Zr9C [C2/m]; r²SCAN; mean atomic volume 21.4 Å³/atom
ZnGa2Te4 [I-42m]; r2SCAN+rVV10; bulk elastic modulus 39 GPa; vs measured: ZnGa2Te4 (alloy, I-42m): bulk modulus 39.8 GPa (295 K, diamond-anvil X-ray diffraction to 12.1 GPa)
TiRu3O6 [R3]; r2SCAN+U; magnetic moment per atom 0.00 μB/atom
CdHf2O5 [Cc]; a learned potential, on a structure that the potential relaxed and DFT didn't; MLIP-relaxed volume (no DFT relaxation) 13.00 Å³/atom; energy of formation ΔEf from a machine-learned interatomic potential at the geometry optimized with that potential rather than DFT -3.197 eV per atom; machine-learned force field energy above the hull of competing phases (MLFF-optimised geometry, not optimised by DFT) 61 meV atom⁻¹
H4Si5C2O8 [I-4]; r2SCAN+rVV10; modulus of rigidity 18 GPa; tensile modulus 34 GPa
Zn3Au2F12 [P-1], non-spin-polarized; r²SCAN; ΔEf -1.85 eV per atom
GeSeS3 [C2]; r2SCAN+rVV10; mean atomic volume 25.2 Å³/atom
TiVNO7 [Pna2_1]; r2SCAN+rVV10; mean atomic volume 12.3 Å³/atom
Ag2OF2 [I-4m2]; r²SCAN; maximum local magnetic moment 0.27 μ_B; magnetization 0.00 T; energy by which FM order is favored over the best competing order -8 meV per magnetic atom
YPd3Bi3 [Pmm2]; r2SCAN+rVV10; mean atomic volume 22.8 Å³/atom
CuCoF8 [C2/c]; r²SCAN; modulus of rigidity 13 GPa; tensile modulus 34 GPa
Ni2SbTe [P-6m2], (11-21) surface, no spin; r²SCAN; work function Φ 4.61 eV
AuGaHfO3 [Pbca]; r²SCAN; mean atomic volume 13.3 Å³/atom
LaWO5 [Cmcm]; r2SCAN+rVV10; ΔEf -2.73 eV per atom
Ta9N8 [P-6m2]; r²SCAN; modulus of rigidity 122 GPa; tensile modulus 326 GPa
LuYCo2C2 [Pmmm]; PBEsol+DMFT at 600 K with a fixed double counting; magnetic-ion share of the DMFT DOS at the gap edge where that share is smaller (0 if gapless or if a wide band sets the gap) 0.00 %